crystal	space group	case	method	result	measured
Sr(N3)2	C2/m	-	r²SCAN	density 2.78 g/cm³; cohesive energy 4.55 eV/atom	Sr(N3)2 (Fddd): density 2.73 g/cm³
AgCrSe2	R-3m	-	r²SCAN	density 6.64 g/cm³; cohesive energy 3.40 eV/atom	-
Zn₂NCl	Pna2₁	-	HSE06	computed least direct gap 3.52 eV	band gap 3.21 eV
Au₂Pb	Fd3̄m	-	r2SCAN with spin-orbit coupling	inversion energy by r2SCAN (negative if inverted) -1.95 eV	-
Ca₂RuH₄	I4/mmm	temperature: 600, bands: hse06	Boltzmann transport at a constant relaxation time (r2SCAN's bands fitted to HSE06's, with spin-orbit coupling)	Seebeck coefficient without doping at 600 K -152 μV/K	-
Y₂VO₄(PO₄)	I4̄m2	-	r²SCAN	volume 12.7 Å³/atom	-
LuRh₃B₂	P6/mmm	without spin polarization	r2SCAN+rVV10	density 10.96 g/cm³; cohesive energy 6.54 eV/atom; states at Fermi level 0.354 per eV per atom	-
CoGaCrS₄	P3m1	-	r2SCAN+rVV10	formation energy -0.76 eV/atom	-